Crystal & Space group & measured & Method & Average volume per atom [Å³/atom] \\
\hline
orthorhombic barium niobium oxide (Ba$_4$Nb$_4$O$_{11}$) & Cmmm & - & r2SCAN & 14.5 \\
PbBiO2F & P3m1 & - & r²SCAN+rVV10 & 16.6 \\
rhombohedral WCoCa2O6 & R3 & WCoCa2O6 (P21/c): volume 11.67 Å³/atom (diffraction) & r²SCAN+U & 11.8 \\
monoclinic HoI$_2$Br & C2/m & - & r²SCAN+rVV10 & 39.9 \\
ScTiP & P4/nmm & - & r2SCAN & 16.6 \\
orthorhombic cesium cadmium indium fluoride (CsCdInF$_6$) & Imma & - & r2SCAN & 19.3 \\
trigonal Sr-La-Pt-Ga compound SrLaPt$_2$Ga$_2$ & P-3m1 & - & r2SCAN & 23.5 \\
tetragonal Y-Rh-Ir compound Y$_5$RhIr$_4$ & P4/mmm & - & r2SCAN & 19.9 \\
tetragonal PrLaLi2O2Te2 & P4mm, #99 & - & r2SCAN & 21.5 \\
cubic Sr-Au-Sn compound SrAu$_4$Sn & F-43m & - & r2SCAN & 21.5 \\
tetragonal calcium iridium silicide (CaIr$_4$Si$_3$) & P4/mmm & - & r2SCAN & 15.9 \\
La2Ni2In3 & C2/m & - & r2SCAN & 22.5 \\